First-principles data

Cd4Au3 (#71)
functional: r²SCAN
density of states within about 0.2 eV of the Fermi level: 0.265 states/eV per atom

Ga4CuIr3La2 (#115), +1% equibiaxial strain in (110)
functional: HSE
density of states within about 0.2 eV of the Fermi level: 0.573 states/eV per atom
energy relative to the unstrained cell: 1.003 meV/atom
mean in-plane stress, positive in tension: 0.839 GPa

potarite (PdHg) (P4/mmm), +4.5% shear strain between [100] and [001]
functional: rSCAN
density of states within about 0.2 eV of the Fermi level: 0.262 states/eV per atom
mean Fermi velocity: 10.12 10⁵ m/s

Ta3Ru (#11)
functional: r2SCAN+rVV10
density of states within about 0.2 eV of the Fermi level: 0.577 states/eV per atom

AlLu4Mg3 (#123)
functional: GGA-PBEsol
density of states within about 0.2 eV of the Fermi level: 0.829 states/eV per atom

C40 titanium disilicide (#180)
functional: r2SCAN+D3(BJ)
density of states within about 0.2 eV of the Fermi level: 0.361 states/eV per atom

ZnCu2CdO4 (#47)
functional: LDA
density of states within about 0.2 eV of the Fermi level: 0.368 states/eV per atom

Rh2FeHf3 (#123), -1.2% equibiaxial strain in (001)
functional: PBEsol+SOC
density of states within about 0.2 eV of the Fermi level: 0.835 states/eV per atom
largest spin moment on one atom: 0.935 μB
largest orbital moment on one atom, in size: 0.030 μB

C15 TaCo2 (Fd-3m)
functional: GGA-PBEsol
density of states within about 0.2 eV of the Fermi level: 1.411 states/eV per atom
spin polarisation near the Fermi level: -16.46 %
shear modulus (Hill average): 137.8 GPa
Young's modulus (Hill average): 353.5 GPa
elastic constant C11: 425.2 GPa
elastic constant C12: 194.3 GPa

cobalt(II) telluride (#87)
functional: r2SCAN+SOC
density of states within about 0.2 eV of the Fermi level: 0.734 states/eV per atom

tetracobalt nitride (#221)
functional: AM05
density of states within about 0.2 eV of the Fermi level: 1.354 states/eV per atom
spin polarisation near the Fermi level: -78.14 %
largest spin moment on one atom: 1.894 μB
expt.: Co4N (Pm-3m): ordered moment = 1.75 μB (film, for Co, 17 K, polarised neutron reflectivity at 0.5 T)

lanthanum nitride (#225), with the lattice vectors of ThN
functional: r²SCAN
density of states within about 0.2 eV of the Fermi level: 0.117 states/eV per atom
shear modulus (Hill average): 78.12 GPa
Young's modulus (Hill average): 203.4 GPa
elastic constant C11: 298.8 GPa
elastic constant C12: 107.4 GPa
elastic constant C44: 68.20 GPa